First-principles data

We ran DFT-PBEsol on tetragonal AlPSe4 (I-4, tetragonal) and found that its static dielectric constant is 10.
We ran DFT-PBEsol on rhombohedral TiSrBr6 (R-3m, rhombohedral) and found that its static dielectric constant is 6.
When orthorhombic aluminium monoxide (Immm, orthorhombic) is calculated with DFT-PBEsol, the static dielectric constant is 10.
When tetragonal K2SeI4 (I4/mmm, tetragonal) is calculated with DFT-r2SCAN, the static dielectric constant is 8.
As measured, AlNbO4 (C2/m) has a static permittivity of 12 (ceramic, at microwave frequency). We ran DFT-PBEsol on monoclinic aluminium niobate (P2/c, monoclinic) and found that its static dielectric constant is 23.
We ran DFT (LDA) on tetragonal Rb2AsF5 (I4mm, tetragonal) and found that its static dielectric constant is 6.
We ran r²SCAN+D3(BJ)-ATM on pyrochlore Lu2Hf2O7 (Fd-3m) and found that its static dielectric constant is 51.
We ran DFT-PBEsol on TeSe3O12 (P2) (remark: doubtful) and found that its static dielectric constant is 14.
We ran DFT-PBEsol on tetragonal GaInCu2S4 (I-4, tetragonal) (same cell size and shape as Cu2InGaSe4) and found that its static dielectric constant is 9.
When tetragonal CdLiRbTe2 (I-4m2, tetragonal) is calculated with DFT-PBEsol, the static dielectric constant is 12.
When SrSiF6 (Fm-3m) is calculated with DFT-PBEsol, the static dielectric constant is 4.
We ran DFT-PBEsol on tetragonal ZnCuAgSiS4 (I-4, tetragonal) (remark: doubtful) and found that its static dielectric constant is 10.
When K3InCl6 (R-3) is calculated with BLYP, the static dielectric constant is 7.
We ran DFT-PBEsol on monoclinic AlKSe2 (C2, monoclinic) and found that its static dielectric constant is 8.
When monoclinic InNaS2 (C2, monoclinic) is calculated with DFT-PBEsol, the static dielectric constant is 13.
Experiment gives unstrained CaWO4 (I41/a) a static permittivity of 10.7 (powder, microwave permittivity measurement). When CaWO4 (I41/a) (+2% uniaxial strain along [001], other dimensions held) is calculated with DFT-PBEsol, the static dielectric constant is 11.